Relaxed structures from a DFT study of Li on B's site in BN (P63/mmc)

They can include metastable forms and reference structures, such as a clean host or a free molecule. Learned potentials proposed many of the starting structures, and made any amorphous part.

A periodic cell (B47LiN48, charge +2), relaxed in DD-RSH-CAM:
96
Lattice="3.7508 -6.4965 6.5286 -7.5016 0 6.5286 -5.001 -8.662 0" pbc="T T T"
N -6.334 -7.993 1.496
N -3.659 -8.006 1.45
B -3.754 -9.428 1.719
B -2.477 -7.2 1.716
B -1.236 -5.056 1.721
B -3.722 -5.043 1.722
N -3.747 -3.604 1.704
N -1.246 -3.617 1.706
B -2.482 -2.896 1.693
B 0.008 -2.908 1.722
N -2.497 -1.446 1.707
B -1.233 -0.754 1.738
N -2.496 -5.774 1.764
N 0.004 -1.463 1.778
N -2.501 -11.548 4.84
N 1.249 -5.053 4.843
B -3.754 -12.27 4.856
N -5 -11.55 4.901
B -7.499 -10.108 4.911
B -5.001 -10.106 4.906
B -2.503 -10.102 4.873
N -8.75 -9.385 4.889
N -6.25 -9.383 4.907
N -3.751 -9.383 4.893
N -1.25 -9.384 4.881
B -8.746 -7.942 4.873
B -6.249 -7.94 4.913
B -3.753 -7.939 4.912
B -1.25 -7.939 4.894
N -7.5 -7.218 4.89
N -5.001 -7.218 4.912
N -2.5 -7.219 4.9
N 0 -7.218 4.886
B -7.501 -5.774 4.892
B -5 -5.777 4.912
B -2.5 -5.775 4.91
B -0.004 -5.776 4.879
N -6.25 -5.053 4.895
N -3.75 -5.053 4.902
N -1.25 -5.053 4.908
B -6.253 -3.61 4.89
B -3.749 -3.61 4.909
B -1.25 -3.61 4.914
N -5.001 -2.888 4.888
N -2.5 -2.888 4.917
B -4.997 -1.448 4.868
Li -1.26 -13.717 6.817
N -1.256 -12.157 7.985
B -5.005 -7.218 8.149
B -3.751 -5.053 8.148
N -6.256 -12.268 8.184
B -7.507 -11.55 8.17
B -5.019 -11.536 8.226
B -2.535 -11.531 8.243
N -10 -10.114 8.213
N -7.507 -10.104 8.18
N -5.006 -10.099 8.181
N -2.503 -10.096 8.217
B -8.744 -9.39 8.195
B -6.255 -9.377 8.171
B -3.766 -9.371 8.175
B -1.249 -9.373 8.209
N -8.753 -7.943 8.219
N -6.256 -7.939 8.159
N -3.753 -7.935 8.153
N -1.245 -7.938 8.194
B -7.493 -7.212 8.184
B -2.506 -7.213 8.168
B 0 -7.216 8.21
N -7.499 -5.777 8.199
N -4.998 -5.777 8.151
N -2.5 -5.775 8.16
N 0.001 -5.772 8.214
B -6.244 -5.062 8.176
B -1.259 -5.044 8.178
N -6.25 -3.619 8.194
N -3.753 -3.61 8.159
B -5.003 -2.906 8.177
B -3.769 -13.685 8.251
N -3.763 -12.259 8.294
B -7.488 -14.446 11.319
B -8.753 -12.256 11.323
B -5.015 -5.784 11.319
N -8.751 -13.715 11.352
N -6.249 -13.716 11.366
B -6.248 -12.269 11.374
N -7.501 -11.548 11.365
N -5.002 -11.549 11.411
B -7.501 -10.101 11.393
B -5 -10.106 11.408
N -6.251 -9.384 11.409
N -3.751 -9.383 11.407
B -6.254 -7.942 11.392
B -3.752 -7.944 11.365
N -5.002 -7.219 11.358
N -2.499 -7.22 11.355

A periodic cell (B47LiN48, charge +2, net moment 2 μB), relaxed in DD-RSH-CAM:
96
Lattice="3.7508 -6.4965 6.5286 -7.5016 0 6.5286 -5.001 -8.662 0" pbc="T T T"
N -6.366 -8.005 1.52
N -3.631 -8.021 1.479
B -3.737 -9.435 1.687
B -2.462 -7.21 1.694
B -1.24 -5.053 1.724
B -3.724 -5.03 1.701
N -3.746 -3.597 1.68
N -1.246 -3.615 1.713
B -2.492 -2.892 1.688
B 0.005 -2.903 1.723
N -2.504 -1.453 1.68
B -1.248 -0.762 1.712
N -2.497 -5.777 1.752
N 0.006 -1.457 1.759
N -2.501 -11.548 4.847
B -3.752 -12.271 4.862
N -5 -11.55 4.897
B -7.502 -10.107 4.899
B -5 -10.108 4.896
B -2.5 -10.102 4.876
N -8.75 -9.384 4.882
N -6.251 -9.384 4.897
N -3.751 -9.383 4.89
N -1.25 -9.383 4.886
B -8.749 -7.942 4.868
B -6.251 -7.94 4.896
B -3.751 -7.939 4.901
B -1.25 -7.941 4.898
N -7.5 -7.218 4.883
N -5.001 -7.218 4.892
N -2.501 -7.218 4.902
N 0 -7.219 4.893
B -7.503 -5.774 4.888
B -5.001 -5.775 4.902
B -2.502 -5.775 4.909
B -0.003 -5.778 4.886
N -6.25 -5.053 4.894
N -3.751 -5.053 4.905
N -1.251 -5.053 4.908
N 1.249 -5.053 4.853
B -6.252 -3.608 4.891
B -3.752 -3.61 4.904
B -1.249 -3.61 4.907
N -5 -2.888 4.892
N -2.5 -2.888 4.909
B -4.999 -1.446 4.87
Li -1.254 -13.717 6.88
N -1.261 -12.131 8.017
B -3.79 -13.692 8.233
N -6.256 -12.268 8.194
B -7.502 -11.549 8.175
B -5.014 -11.538 8.233
B -2.54 -11.513 8.218
N -9.987 -10.131 8.186
N -7.5 -10.107 8.175
N -5.006 -10.099 8.195
N -2.515 -10.081 8.189
B -8.742 -9.391 8.182
B -6.252 -9.382 8.177
B -3.765 -9.366 8.182
B -1.252 -9.374 8.187
N -8.732 -7.943 8.198
N -6.246 -7.94 8.165
N -3.753 -7.931 8.163
N -1.25 -7.937 8.178
B -7.486 -7.216 8.188
B -4.999 -7.214 8.162
B -2.502 -7.217 8.165
B -0.004 -7.218 8.19
N -7.499 -5.777 8.208
N -5.002 -5.774 8.162
N -2.505 -5.776 8.162
N -0.017 -5.772 8.195
B -6.25 -5.056 8.187
B -3.752 -5.057 8.158
B -1.264 -5.048 8.181
N -6.248 -3.617 8.204
N -3.745 -3.618 8.167
B -4.993 -2.909 8.183
N -3.763 -12.26 8.281
B -7.489 -14.444 11.342
B -8.751 -12.257 11.346
B -5.012 -5.783 11.347
N -8.751 -13.715 11.383
N -6.249 -13.715 11.367
B -6.249 -12.27 11.38
N -7.5 -11.548 11.371
N -5.001 -11.549 11.411
B -7.501 -10.103 11.401
B -5 -10.106 11.413
N -6.25 -9.384 11.413
N -3.75 -9.383 11.41
B -6.254 -7.943 11.404
B -3.75 -7.943 11.379
N -5.001 -7.22 11.373
N -2.498 -7.22 11.367

A periodic cell (B47LiN48, net moment 2 μB), relaxed in DD-RSH-CAM with forces of up to 0.13 eV/Å left:
96
Lattice="3.7508 -6.4965 6.5286 -7.5016 0 6.5286 -5.001 -8.662 0" pbc="T T T"
N -0.001 -1.455 1.55
B -3.75 -9.404 1.589
N -6.342 -7.984 1.632
B -2.484 -7.208 1.591
N -2.493 -5.768 1.554
B -1.245 -5.052 1.577
B -3.745 -5.048 1.569
N -3.749 -3.6 1.583
N -1.252 -3.61 1.577
B -2.502 -2.886 1.58
B 0 -2.893 1.575
N -2.508 -1.45 1.578
B -1.25 -0.729 1.559
N -3.655 -7.996 1.714
N -5.01 -5.672 1.658
Li -5.032 -7.212 2.821
B -3.749 -12.272 4.891
N -5.001 -11.549 4.896
N -2.499 -11.55 4.89
B -7.505 -10.107 4.908
B -5.001 -10.109 4.92
B -2.496 -10.109 4.904
N -8.752 -9.384 4.9
N -6.252 -9.384 4.93
N -3.749 -9.385 4.927
N -1.248 -9.384 4.892
B -8.757 -7.942 4.906
B -6.264 -7.947 4.942
B -3.737 -7.948 4.935
B -1.245 -7.942 4.9
N -7.503 -7.219 4.929
N -5.001 -7.218 4.89
N -2.498 -7.218 4.927
N 0.001 -7.218 4.884
B -7.504 -5.773 4.917
B -5.001 -5.76 4.939
B -2.497 -5.773 4.919
B 0.002 -5.775 4.887
N -6.251 -5.051 4.927
N -3.75 -5.052 4.93
N -1.25 -5.052 4.895
N 1.25 -5.052 4.881
B -6.252 -3.604 4.902
B -3.751 -3.605 4.908
B -1.25 -3.609 4.896
N -5.001 -2.886 4.898
N -2.501 -2.887 4.899
B -5.003 -1.442 4.891
B -3.768 -13.705 8.093
N -6.261 -12.27 8.139
N -3.769 -12.261 8.083
B -5.013 -11.544 8.12
B -2.521 -11.538 8.101
N -9.996 -10.121 8.136
N -5.008 -10.1 8.141
N -2.513 -10.089 8.123
B -8.753 -9.385 8.146
B -3.759 -9.376 8.14
B -1.254 -9.382 8.126
N -8.737 -7.94 8.137
N -3.752 -7.935 8.15
N -1.253 -7.94 8.136
B -7.494 -7.218 8.143
B -2.499 -7.217 8.148
B -0.003 -7.216 8.121
N -7.497 -5.776 8.132
N -0.019 -5.773 8.118
B -6.251 -5.052 8.143
B -1.26 -5.051 8.138
N -6.249 -3.611 8.132
B -4.995 -2.896 8.142
B -7.506 -11.547 8.151
N -7.504 -10.104 8.152
B -6.255 -9.381 8.151
N -6.246 -7.938 8.151
B -4.998 -7.216 8.158
N -5.004 -5.775 8.153
N -2.506 -5.776 8.152
B -3.752 -5.057 8.157
N -3.749 -3.617 8.153
B -7.504 -14.436 11.412
N -8.751 -13.715 11.393
N -6.252 -13.715 11.42
B -8.751 -12.275 11.414
B -6.252 -12.271 11.418
N -7.5 -11.55 11.411
N -4.999 -11.549 11.42
B -7.499 -10.107 11.411
B -5.001 -10.105 11.411
N -6.25 -9.384 11.404
N -3.75 -9.384 11.412
B -6.249 -7.94 11.407
B -3.751 -7.939 11.41
N -5 -7.218 11.404
N -2.501 -7.218 11.412
B -4.999 -5.773 11.41

A periodic cell (B47LiN48, charge -1, net moment 1 μB), relaxed in DD-RSH-CAM:
96
Lattice="3.7508 -6.4965 6.5286 -7.5016 0 6.5286 -5.001 -8.662 0" pbc="T T T"
B -3.705 -9.394 1.633
N -6.393 -8.019 1.565
B -1.28 -5.074 1.636
N -3.75 -3.581 1.595
N -1.256 -3.623 1.609
B -2.504 -2.892 1.594
B -0.004 -2.904 1.597
N 0.015 -1.473 1.583
N -2.506 -1.449 1.581
B -1.229 -0.76 1.554
B -2.524 -7.264 1.677
N -2.518 -5.789 1.687
B -3.795 -5.047 1.7
N -3.677 -8.031 1.761
N -5.036 -5.655 1.835
Li -4.996 -7.235 2.683
N -5.002 -7.219 4.842
B -3.749 -12.271 4.899
N -5.001 -11.549 4.894
N -2.5 -11.55 4.901
B -7.505 -10.106 4.895
B -5 -10.107 4.901
B -2.499 -10.108 4.905
N -8.753 -9.383 4.893
N -6.252 -9.383 4.9
N -3.751 -9.386 4.912
N -1.25 -9.384 4.895
B -8.757 -7.94 4.907
B -6.26 -7.944 4.902
B -3.741 -7.946 4.887
B -1.249 -7.942 4.894
N -7.503 -7.218 4.906
N -2.499 -7.218 4.908
N 0.001 -7.218 4.889
B -7.503 -5.772 4.909
B -5.002 -5.763 4.883
B -2.5 -5.774 4.896
B 0.001 -5.774 4.89
N -6.253 -5.051 4.916
N -3.75 -5.051 4.91
N -1.25 -5.051 4.895
N 1.25 -5.052 4.892
B -6.253 -3.607 4.901
B -3.752 -3.608 4.896
B -1.251 -3.608 4.891
N -5.002 -2.886 4.894
N -2.501 -2.886 4.893
B -5.004 -1.442 4.897
B -3.771 -13.669 8.098
N -6.251 -12.264 8.135
N -3.759 -12.237 8.133
B -7.497 -11.55 8.133
B -5 -11.534 8.131
N -9.968 -10.152 8.107
N -7.489 -10.113 8.129
N -5.001 -10.089 8.13
N -2.516 -10.048 8.104
B -8.742 -9.395 8.123
B -6.248 -9.38 8.132
B -3.754 -9.355 8.114
B -1.249 -9.363 8.117
N -8.729 -7.955 8.127
N -6.246 -7.938 8.131
N -3.755 -7.915 8.124
N -1.25 -7.917 8.119
B -7.504 -7.226 8.136
B -5.005 -7.21 8.137
B -2.499 -7.205 8.128
B 0.002 -7.207 8.115
N -7.509 -5.783 8.149
N -5.005 -5.773 8.141
N -2.502 -5.767 8.14
N -0.014 -5.761 8.124
B -6.263 -5.061 8.143
B -3.751 -5.056 8.141
B -1.256 -5.042 8.137
N -6.25 -3.625 8.136
N -3.74 -3.623 8.133
B -4.99 -2.909 8.122
B -2.476 -11.499 8.195
B -7.505 -14.435 11.442
N -8.753 -13.715 11.422
N -6.252 -13.715 11.433
B -8.752 -12.274 11.441
B -6.254 -12.272 11.438
N -7.502 -11.55 11.43
N -5.002 -11.549 11.431
B -7.502 -10.108 11.428
B -5.002 -10.106 11.425
N -6.251 -9.384 11.417
N -3.751 -9.384 11.422
B -6.25 -7.94 11.417
B -3.751 -7.939 11.425
N -5.001 -7.218 11.417
N -2.502 -7.218 11.422
B -4.999 -5.773 11.429

A periodic cell (B47LiN48, charge -2), relaxed in DD-RSH-CAM with forces of up to 0.10 eV/Å left:
96
Lattice="3.7508 -6.4965 6.5286 -7.5016 0 6.5286 -5.001 -8.662 0" pbc="T T T"
N -3.658 -8.036 1.49
B -2.505 -7.278 1.533
N -3.746 -3.586 1.547
N -2.504 -5.795 1.568
B -1.272 -5.078 1.599
B -3.787 -5.049 1.593
N -1.255 -3.623 1.637
B -2.505 -2.89 1.597
B -3.72 -9.392 1.657
N -5.012 -5.662 1.704
B -0.013 -2.886 1.701
N -2.512 -1.456 1.671
N -0.017 -1.452 1.824
B -1.295 -0.747 2.017
Li -4.881 -7.227 2.463
N -6.479 -8.087 2.578
B -6.311 -7.979 4.225
N -5.006 -7.228 4.588
N -6.274 -9.421 4.73
N -7.543 -7.222 4.722
B -5.02 -5.802 4.747
B -7.511 -10.12 4.834
B -5.037 -10.117 4.829
N -8.772 -9.398 4.839
N -3.775 -9.397 4.832
B -8.768 -7.943 4.84
B -3.782 -7.948 4.768
B -7.527 -5.802 4.819
N -6.271 -5.07 4.82
B -3.773 -12.284 4.946
N -5.022 -11.568 4.932
N -2.525 -11.561 4.933
B -2.531 -10.116 4.894
N -1.274 -9.396 4.909
B -1.275 -7.954 4.907
N -2.52 -7.232 4.879
N -0.02 -7.233 4.933
B -2.522 -5.791 4.884
B -0.019 -5.789 4.94
N -3.769 -5.071 4.874
N -1.268 -5.07 4.927
B -6.27 -3.633 4.876
B -3.771 -3.63 4.894
B -1.271 -3.625 4.923
N -5.021 -2.904 4.887
N -2.522 -2.909 4.914
B -5.016 -1.457 4.89
N 1.231 -5.068 4.954
N -2.523 -10.08 8.147
B -8.741 -9.412 8.145
B -6.242 -9.409 8.149
B -3.757 -9.385 8.148
B -1.257 -9.388 8.109
N -8.713 -7.971 8.114
N -6.24 -7.963 8.146
N -3.761 -7.941 8.127
N -1.263 -7.941 8.121
B -7.49 -7.244 8.125
B -5.007 -7.229 8.133
B -2.509 -7.229 8.125
N -7.503 -5.794 8.136
N -5.009 -5.787 8.141
N -2.51 -5.789 8.132
B -6.265 -5.066 8.148
B -3.756 -5.073 8.145
N -6.25 -12.292 8.197
B -7.495 -11.574 8.172
B -4.984 -11.582 8.242
N -9.975 -10.163 8.184
N -7.488 -10.136 8.16
N -4.997 -10.128 8.173
B -0.012 -7.231 8.195
N -0.023 -5.789 8.229
B -1.257 -5.071 8.173
N -6.258 -3.626 8.179
N -3.744 -3.64 8.166
B -4.994 -2.918 8.183
B -2.475 -11.54 8.258
N -3.752 -12.302 8.38
B -3.788 -13.757 8.569
N -5.026 -11.56 11.444
N -3.77 -9.399 11.442
N -2.52 -7.234 11.448
B -7.523 -14.449 11.498
N -8.775 -13.727 11.476
N -6.277 -13.725 11.455
B -8.776 -12.284 11.492
B -6.276 -12.285 11.466
N -7.527 -11.56 11.466
B -7.526 -10.119 11.462
B -5.021 -10.123 11.454
N -6.272 -9.396 11.46
B -6.27 -7.954 11.468
B -3.767 -7.955 11.461
N -5.02 -7.232 11.473
B -5.017 -5.787 11.483

A periodic cell (B47LiN48, charge +1, net moment 3 μB), relaxed in HSE06 with forces of up to 0.21 eV/Å left:
96
Lattice="3.7508 -6.4965 6.5286 -7.5016 0 6.5286 -5.001 -8.662 0" pbc="T T T"
N -2.496 -5.77 1.508
B -1.238 -5.051 1.541
B -3.73 -5.031 1.549
B 0.004 -2.9 1.538
N 0.002 -1.452 1.502
B -1.256 -0.755 1.541
B -3.74 -9.418 1.56
B -2.466 -7.209 1.563
N -3.749 -3.597 1.581
N -1.25 -3.61 1.551
B -2.497 -2.889 1.575
N -2.51 -1.452 1.578
N -6.364 -8.001 1.716
N -5.01 -5.648 1.725
N -3.642 -8.003 1.753
Li -5.017 -7.215 2.879
B -3.75 -12.272 4.891
N -5.001 -11.549 4.891
N -2.5 -11.549 4.901
B -7.505 -10.108 4.906
B -5.001 -10.109 4.922
B -2.496 -10.107 4.907
N -8.752 -9.384 4.896
N -6.252 -9.384 4.933
N -3.749 -9.385 4.933
N -1.249 -9.384 4.893
B -8.755 -7.942 4.906
B -1.246 -7.941 4.902
N -7.502 -7.218 4.93
N -5 -7.218 4.917
N -2.499 -7.218 4.933
N 0.001 -7.218 4.883
B -7.504 -5.773 4.917
B -2.497 -5.773 4.923
B 0 -5.775 4.884
N -6.251 -5.051 4.926
N -3.75 -5.052 4.933
N -1.25 -5.052 4.89
N 1.25 -5.053 4.89
B -6.252 -3.605 4.897
B -3.751 -3.605 4.905
B -1.251 -3.609 4.889
N -5.001 -2.887 4.891
N -2.501 -2.887 4.893
B -5.002 -1.443 4.888
B -6.264 -7.948 4.958
B -3.737 -7.948 4.957
B -5.001 -5.759 4.957
N -3.766 -12.264 8.036
B -3.791 -13.699 8.078
N -6.257 -12.267 8.127
B -7.505 -11.548 8.148
B -5.015 -11.539 8.088
B -2.538 -11.522 8.084
N -9.993 -10.123 8.124
N -7.503 -10.104 8.147
N -5.008 -10.099 8.129
N -2.513 -10.086 8.124
B -8.746 -9.387 8.138
B -6.255 -9.379 8.149
B -3.764 -9.371 8.141
B -1.256 -9.374 8.13
N -8.733 -7.94 8.124
N -1.256 -7.937 8.142
B -7.487 -7.216 8.14
B -0.011 -7.217 8.126
N -7.499 -5.775 8.12
N -0.023 -5.773 8.12
B -6.251 -5.052 8.141
B -1.268 -5.047 8.139
N -6.249 -3.61 8.118
B -4.993 -2.902 8.139
N -6.246 -7.938 8.158
N -3.756 -7.933 8.16
B -5.001 -7.211 8.169
B -2.507 -7.213 8.157
N -5.006 -5.771 8.167
N -2.509 -5.773 8.163
B -3.756 -5.054 8.166
N -3.747 -3.615 8.161
B -7.502 -14.437 11.428
N -8.752 -13.715 11.449
N -6.251 -13.715 11.427
B -8.751 -12.271 11.429
B -6.251 -12.271 11.417
N -7.501 -11.55 11.419
N -5 -11.55 11.411
B -7.5 -10.106 11.408
B -5.001 -10.105 11.402
N -6.25 -9.384 11.397
N -3.75 -9.383 11.404
B -6.251 -7.941 11.402
B -3.751 -7.94 11.409
N -5.001 -7.218 11.413
N -2.5 -7.218 11.419
B -5.002 -5.775 11.424

A periodic cell (B47LiN48, charge -1, net moment 1 μB), relaxed in HSE06:
96
Lattice="3.7508 -6.4965 6.5286 -7.5016 0 6.5286 -5.001 -8.662 0" pbc="T T T"
N -6.36 -7.988 1.545
B -1.278 -5.074 1.633
N -3.75 -3.595 1.595
N -1.255 -3.622 1.608
B -2.502 -2.89 1.597
B -0.003 -2.896 1.607
N 0.017 -1.464 1.612
N -2.499 -1.446 1.584
B -1.223 -0.733 1.565
B -3.702 -9.394 1.687
B -2.514 -7.273 1.713
N -2.516 -5.796 1.682
N -5.044 -5.679 1.732
B -3.789 -5.066 1.657
N -3.659 -8.037 1.888
Li -5.027 -7.215 2.712
B -3.749 -12.272 4.898
N -2.5 -11.55 4.9
N -5.001 -11.55 4.894
B -7.504 -10.107 4.894
B -4.999 -10.108 4.905
B -2.498 -10.109 4.908
N -8.752 -9.384 4.893
N -6.251 -9.384 4.907
N -3.75 -9.387 4.924
N -1.249 -9.385 4.897
B -8.757 -7.941 4.908
B -6.26 -7.945 4.912
B -3.74 -7.947 4.891
B -1.248 -7.942 4.899
N -7.502 -7.219 4.912
N -5.002 -7.219 4.858
N -2.498 -7.218 4.92
N 0.001 -7.219 4.89
B -7.504 -5.773 4.911
B -5.001 -5.764 4.901
B -2.499 -5.775 4.903
B 0.002 -5.775 4.891
N -6.252 -5.052 4.919
N -3.75 -5.052 4.915
N -1.249 -5.053 4.895
N 1.251 -5.053 4.89
B -6.252 -3.607 4.902
B -3.751 -3.608 4.895
B -1.25 -3.61 4.89
N -5.001 -2.888 4.894
N -2.5 -2.887 4.89
B -5.003 -1.443 4.898
B -3.762 -13.684 8.081
N -6.251 -12.268 8.134
N -3.763 -12.244 8.104
B -7.497 -11.556 8.136
B -5 -11.539 8.123
B -2.491 -11.51 8.145
N -9.966 -10.153 8.104
N -7.485 -10.116 8.13
N -4.998 -10.094 8.134
N -2.514 -10.058 8.108
B -8.738 -9.401 8.12
B -6.244 -9.386 8.135
B -3.752 -9.361 8.123
B -1.246 -9.372 8.119
N -8.723 -7.962 8.12
N -6.243 -7.943 8.133
N -3.752 -7.922 8.137
N -1.244 -7.926 8.126
B -7.499 -7.229 8.131
B -5.001 -7.213 8.143
B -2.495 -7.212 8.137
B 0.009 -7.209 8.117
N -5.006 -5.775 8.145
N -2.503 -5.773 8.146
N -0.014 -5.765 8.117
B -6.264 -5.059 8.147
B -3.751 -5.059 8.146
B -1.256 -5.047 8.136
N -6.251 -3.623 8.14
N -3.741 -3.625 8.134
B -4.991 -2.911 8.121
N -7.509 -5.785 8.151
B -7.504 -14.436 11.441
N -8.752 -13.716 11.421
N -6.252 -13.715 11.434
B -8.751 -12.275 11.441
B -6.253 -12.273 11.437
N -7.501 -11.55 11.428
N -5.001 -11.55 11.429
B -7.501 -10.108 11.426
B -5.001 -10.106 11.424
N -6.25 -9.384 11.415
N -3.751 -9.384 11.422
B -6.25 -7.941 11.418
B -3.75 -7.939 11.426
N -5 -7.219 11.418
N -2.5 -7.219 11.426
B -4.998 -5.774 11.432

A periodic cell (B47LiN48, charge +1, net moment 3 μB), relaxed in DD-RSH-CAM with forces of up to 0.21 eV/Å left:
96
Lattice="3.7508 -6.4965 6.5286 -7.5016 0 6.5286 -5.001 -8.662 0" pbc="T T T"
N -2.496 -5.775 1.512
B -1.24 -5.051 1.54
N -1.244 -3.612 1.549
B 0.005 -2.895 1.537
N 0.001 -1.447 1.507
B -3.735 -9.429 1.564
B -2.453 -7.21 1.566
B -3.721 -5.024 1.557
N -3.743 -3.593 1.583
B -2.491 -2.89 1.574
N -2.51 -1.455 1.581
B -1.26 -0.758 1.551
N -6.379 -8.003 1.745
N -3.626 -8.012 1.768
N -5.006 -5.633 1.751
Li -5.009 -7.217 2.874
B -3.751 -12.272 4.893
N -5.001 -11.549 4.895
N -2.499 -11.55 4.902
B -7.505 -10.108 4.907
B -5.001 -10.109 4.923
B -2.496 -10.108 4.908
N -8.752 -9.384 4.897
N -6.252 -9.384 4.929
N -3.749 -9.385 4.93
N -1.249 -9.384 4.894
B -8.756 -7.942 4.907
B -1.246 -7.942 4.903
N -7.502 -7.219 4.927
N -5 -7.218 4.907
N -2.499 -7.218 4.93
N 0.001 -7.218 4.886
B -7.504 -5.773 4.919
B -5.001 -5.759 4.95
B -2.498 -5.773 4.922
B 0 -5.775 4.888
N -6.252 -5.051 4.923
N -3.75 -5.051 4.929
N -1.251 -5.053 4.893
N 1.25 -5.052 4.892
B -6.252 -3.604 4.898
B -3.751 -3.605 4.906
B -1.251 -3.609 4.894
N -5.001 -2.886 4.893
N -2.501 -2.887 4.895
B -5.002 -1.443 4.89
B -6.264 -7.948 4.952
B -3.737 -7.947 4.952
N -3.764 -12.261 8.046
B -3.804 -13.7 8.088
N -6.264 -12.268 8.124
B -7.51 -11.546 8.143
B -5.023 -11.54 8.088
B -2.536 -11.509 8.095
N -9.99 -10.127 8.123
N -7.502 -10.104 8.143
N -5.008 -10.102 8.123
N -2.516 -10.079 8.125
B -8.744 -9.39 8.134
B -6.254 -9.38 8.143
B -3.767 -9.364 8.137
B -1.252 -9.374 8.13
N -8.726 -7.942 8.123
N -6.247 -7.939 8.15
N -1.255 -7.938 8.141
B -7.484 -7.214 8.133
B -0.011 -7.221 8.127
N -7.499 -5.774 8.112
N -0.03 -5.774 8.122
B -6.252 -5.052 8.131
B -1.276 -5.049 8.136
N -6.251 -3.612 8.111
B -4.996 -2.905 8.132
N -3.756 -7.927 8.153
B -5.004 -7.212 8.159
B -2.505 -7.214 8.153
N -5.007 -5.774 8.156
N -2.516 -5.774 8.156
B -3.76 -5.053 8.157
N -3.751 -3.615 8.153
B -7.502 -14.437 11.423
N -8.752 -13.715 11.441
N -6.252 -13.715 11.428
B -8.751 -12.272 11.425
B -6.251 -12.271 11.418
N -7.501 -11.55 11.42
N -5 -11.549 11.415
B -7.5 -10.106 11.411
B -5.001 -10.105 11.406
N -6.251 -9.384 11.402
N -3.751 -9.383 11.409
B -6.251 -7.94 11.406
B -3.751 -7.94 11.411
N -5.001 -7.217 11.415
N -2.501 -7.218 11.421
B -5.002 -5.775 11.42

A periodic cell (B47LiN48, charge -1, net moment 1 μB), relaxed in r2SCAN+rVV10 with forces of up to 0.16 eV/Å left:
96
Lattice="3.7508 -6.4965 6.5286 -7.5016 0 6.5286 -5.001 -8.662 0" pbc="T T T"
N -3.658 -7.943 1.53
B -2.477 -7.207 1.537
N -2.464 -5.759 1.519
B -3.733 -5.053 1.528
N -3.745 -3.602 1.512
B -2.501 -2.884 1.52
N -2.525 -1.46 1.521
B -3.766 -9.349 1.588
N -4.962 -5.703 1.619
B -1.232 -5.04 1.57
N -1.238 -3.599 1.574
B 0.004 -2.858 1.614
N -0.01 -1.427 1.657
B -1.297 -0.694 1.739
N -6.38 -8.015 2.051
Li -4.922 -7.216 2.75
B -3.751 -12.274 4.912
N -5.002 -11.551 4.918
N -2.501 -11.55 4.903
B -7.504 -10.105 4.916
B -5.004 -10.108 4.934
B -2.5 -10.11 4.906
N -8.753 -9.384 4.897
N -3.751 -9.385 4.933
N -1.251 -9.385 4.882
B -8.755 -7.94 4.913
B -6.264 -7.947 4.913
B -3.742 -7.947 4.933
B -1.247 -7.943 4.889
N -4.999 -7.218 4.889
N -2.499 -7.219 4.914
N 0 -7.219 4.878
B -7.505 -5.776 4.922
B -5.002 -5.764 4.925
B -2.499 -5.774 4.906
B 0.002 -5.775 4.899
N -6.252 -5.052 4.926
N -3.75 -5.052 4.917
N -1.251 -5.053 4.895
N 1.25 -5.054 4.901
B -6.253 -3.607 4.898
B -3.752 -3.606 4.894
B -1.251 -3.609 4.904
N -5.002 -2.887 4.886
N -2.501 -2.887 4.901
B -5.003 -1.442 4.883
N -6.252 -9.387 4.959
N -7.505 -7.217 4.952
B -2.491 -11.594 8.144
N -9.995 -10.1 8.135
N -2.508 -10.12 8.108
B -8.745 -9.379 8.145
B -3.751 -9.399 8.14
B -1.257 -9.401 8.07
N -1.27 -7.956 8.07
N -8.718 -7.936 8.136
N -3.753 -7.948 8.139
B -2.506 -7.228 8.112
B -0.018 -7.231 8.071
N -7.482 -5.769 8.145
N -2.518 -5.782 8.117
N -0.043 -5.791 8.092
B -3.754 -5.052 8.148
B -1.265 -5.065 8.111
N -6.245 -3.6 8.147
N -6.256 -12.279 8.156
N -3.758 -12.297 8.217
B -7.498 -11.552 8.158
B -4.991 -11.57 8.176
N -7.493 -10.108 8.166
N -5.002 -10.117 8.163
B -6.245 -9.389 8.164
N -6.237 -7.942 8.169
B -7.483 -7.215 8.156
B -4.995 -7.221 8.162
N -4.997 -5.774 8.159
B -6.243 -5.042 8.155
N -3.749 -3.609 8.156
B -4.997 -2.876 8.152
B -3.761 -13.775 8.294
B -7.505 -14.436 11.43
N -8.753 -13.716 11.413
N -6.252 -13.715 11.422
B -8.753 -12.276 11.431
B -6.253 -12.273 11.423
N -7.502 -11.55 11.411
N -5.002 -11.55 11.426
B -7.502 -10.109 11.409
B -5.002 -10.107 11.416
N -6.252 -9.385 11.4
N -3.751 -9.384 11.416
B -6.25 -7.941 11.414
B -3.752 -7.939 11.418
N -5.001 -7.219 11.416
N -2.501 -7.219 11.411
B -5 -5.774 11.432
